Benchmark for C6H4Cl3CsN2O3 (P21/m)

Volume
- lab: 14.36 Å³/atom (200 K, diffraction)
- calculated, r2SCAN+rVV10: 13.82 Å³/atom